DFT results

- rhombohedral MgCdTe2 (magnesium cadmium telluride) in R3m: DFT-PBE calculated smallest direct gap 1.262 eV
- CrO3 in Ama2, -2.4% biaxial strain in the (001) plane: vdW-DF2 calculated smallest direct gap 1.914 eV [experiment: unstrained CrO3 (Ama2): optical gap 2.0 eV]
- cubic MgHgIn4S8 (magnesium mercury indium sulfide) in F-43m, (110)-plane biaxial strain: +4.5%: DFT-HSE06 calculated smallest direct gap 1.419 eV
- orthorhombic GeSiO4 in Cmmm, +1.5% strain along the [100] axis, no transverse cell relaxation: GW (G0W0@PBE) calculated smallest direct gap 5.339 eV
- trigonal MgZnO2 (magnesium zinc oxide) in P3m1, at 2.5 GPa: GW (G0W0@PBE) calculated smallest direct gap 3.468 eV [experiment: MgZnO2 (alloy, P63mc): band gap 4.5 eV (film)]
- t-ZrO2, +2% strain applied along the [110] axis: GW (G0W0@PBE) calculated smallest direct gap 5.478 eV [experiment: ZrO2 (tetragonal, P42/nmc): smallest direct gap 5.87 eV (film, nanostructure, 5 nm layers in Al2O3 nanolaminate, Al2O3 absorption subtracted, optical transmission and reflection)]
- rhombohedral Ga7P5As2 in R3m, +3% equibiaxial strain in (10-10), other strain components zero: DFT-HSE06 calculated smallest direct gap 1.290 eV
- rutile GeO2, (001)-plane biaxial strain: +3%: GW (G0W0@PBE) calculated smallest direct gap 2.820 eV [experiment: unstrained GeO2 (rutile, P42/mnm): band gap 4.6 eV]
- rhombohedral LaYAl2O6 (lanthanum yttrium aluminum oxide) in R32, +1% strain applied along the [0001] axis: DFT-r2SCAN calculated smallest direct gap 5.131 eV
- trigonal Mo2Se3Te in P3m1, (0001)-plane biaxial strain: -0.8%: r2SCAN+rVV10 calculated smallest direct gap 1.190 eV [experiment: Mo2Se3Te (alloy, P63/mmc): optical gap 1.42 eV (1 layer, photoluminescence peak)]
- tetragonal Sr2ZnMoO6: HSE06@PBE calculated smallest direct gap 4.335 eV
- β-Si3N4 in P63/m: DFT-r2SCAN calculated smallest direct gap 5.141 eV [experiment: Si3N4 (cubic spinel, Fd-3m): band gap 4.8 eV (powder, soft X-ray absorption and emission spectroscopy)]